A15 V3Ge (space group No. 223) / revPBE+D3 / polycrystalline shear modulus G 59.2 GPa / polycrystalline Young's modulus E 162 GPa / aggregate Poisson's ratio 0.371 / elastic stiffness coefficient c11 282 GPa / elastic stiffness coefficient c12 175 GPa / elastic stiffness coefficient c13 175 GPa [observed: C11 286.6 GPa (A15, single crystal, 77 K), C12 104.2 GPa (single crystal, 300 K, ultrasonic pulse technique)]
åkermanite (dicalcium magnesium disilicate) / r2SCANh / polycrystalline shear modulus G 41.3 GPa / polycrystalline Young's modulus E 109 GPa / aggregate Poisson's ratio 0.316 / elastic stiffness coefficient c11 161 GPa / elastic stiffness coefficient c12 90.3 GPa / elastic stiffness coefficient c13 55.2 GPa [observed: C11 175 GPa (295 K, piezoelectric resonance), C13 66 GPa (295 K, piezoelectric resonance)]
cobalt(II) fluoride (space group No. 136) / vdW-DF2 / polycrystalline shear modulus G 33.2 GPa / polycrystalline Young's modulus E 89.8 GPa / aggregate Poisson's ratio 0.351 / elastic stiffness coefficient c11 117 GPa / elastic stiffness coefficient c12 92.2 GPa / elastic stiffness coefficient c13 78.9 GPa [observed: shear modulus 39.2 GPa (single crystal, Voigt-Reuss-Hill average of measured single-crystal constants), Poisson's ratio 0.347 (rutile, 298 K, Hill average from single-crystal elastic constants, ultrasonic pulse)]
calcium stannate (space group No. 62) / GGA-PBE / polycrystalline shear modulus G 77.3 GPa / polycrystalline Young's modulus E 196 GPa / aggregate Poisson's ratio 0.271 / elastic stiffness coefficient c11 265 GPa / elastic stiffness coefficient c12 87.5 GPa / elastic stiffness coefficient c13 101 GPa [observed: shear modulus 88 GPa (powder, ultrasonic interferometry)]
magnesium ferrite (space group No. 74) / GGA-PBE / polycrystalline shear modulus G 70.5 GPa / polycrystalline Young's modulus E 184 GPa / aggregate Poisson's ratio 0.304 [observed: MgFe2O4 (alloy, Fd-3m): shear modulus 80.1 GPa (ultrasonics at 300 MPa)]
spinel CdCr2Se4 (space group Fd-3m) / LAK / polycrystalline shear modulus G 28.2 GPa / polycrystalline Young's modulus E 74.3 GPa / aggregate Poisson's ratio 0.318 / elastic stiffness coefficient c11 91.7 GPa / elastic stiffness coefficient c12 56.0 GPa / elastic stiffness coefficient c13 56.0 GPa
fcc copper / vdW-DF3-opt2 / polycrystalline shear modulus G 52.8 GPa / polycrystalline Young's modulus E 142 GPa / aggregate Poisson's ratio 0.342 / elastic stiffness coefficient c11 187 GPa / elastic stiffness coefficient c12 131 GPa / elastic stiffness coefficient c13 131 GPa [observed: shear modulus 48.3 GPa (293 K, 99.9% purity), Young's modulus 117 GPa (bulk material), Poisson's ratio 0.33 (polycrystal, cast), C11 168 GPa (single crystal, 300 K), C12 121.4 GPa (A1, single crystal, 298 K, adiabatic)]
layered perovskite Sr2RuO4 (space group I4/mmm) / AM05 / polycrystalline shear modulus G 66.1 GPa / polycrystalline Young's modulus E 172 GPa / aggregate Poisson's ratio 0.304 / elastic stiffness coefficient c11 250 GPa / elastic stiffness coefficient c12 145 GPa / elastic stiffness coefficient c13 73.9 GPa [observed: shear modulus 66.79 GPa (single crystal, 295 K), C11 232 GPa (single crystal, 300 K, resonant ultrasound spectroscopy), C12 106 GPa (single crystal, 300 K, resonant ultrasound spectroscopy), C13 85 GPa (tetragonal layered perovskite, single crystal, 4 K, resonant ultrasound spectroscopy)]
BIBO (bismuth triborate) / RPBE (remark: it relaxed far from the starting structure) / polycrystalline shear modulus G 23.3 GPa / polycrystalline Young's modulus E 60.0 GPa / aggregate Poisson's ratio 0.289 / elastic stiffness coefficient c11 135 GPa / elastic stiffness coefficient c12 66.6 GPa / elastic stiffness coefficient c13 54.8 GPa
Al (space group Fm-3m) / r2SCAN meta-GGA / polycrystalline shear modulus G 43.4 GPa / polycrystalline Young's modulus E 113 GPa / aggregate Poisson's ratio 0.299 / elastic stiffness coefficient c11 144 GPa / elastic stiffness coefficient c12 68.1 GPa / elastic stiffness coefficient c13 68.1 GPa [observed: shear modulus 26 GPa (bulk), Young's modulus 71 GPa (350 K), Poisson's ratio 0.34 (pure, soft), C11 108.2 GPa (fcc, single crystal, 298 K), C12 62 GPa (fcc, single crystal, 298 K)]
reedmergnerite (NaSi3BO8) / B3LYP / polycrystalline shear modulus G 50.2 GPa / polycrystalline Young's modulus E 122 GPa / aggregate Poisson's ratio 0.221 / elastic stiffness coefficient c11 227 GPa / elastic stiffness coefficient c12 13.9 GPa / elastic stiffness coefficient c13 47.3 GPa
IrAs3 (space group Im-3) / HSE06 hybrid DFT / polycrystalline shear modulus G 102 GPa / polycrystalline Young's modulus E 249 GPa / aggregate Poisson's ratio 0.227 / elastic stiffness coefficient c11 298 GPa / elastic stiffness coefficient c12 78.9 GPa / elastic stiffness coefficient c13 78.9 GPa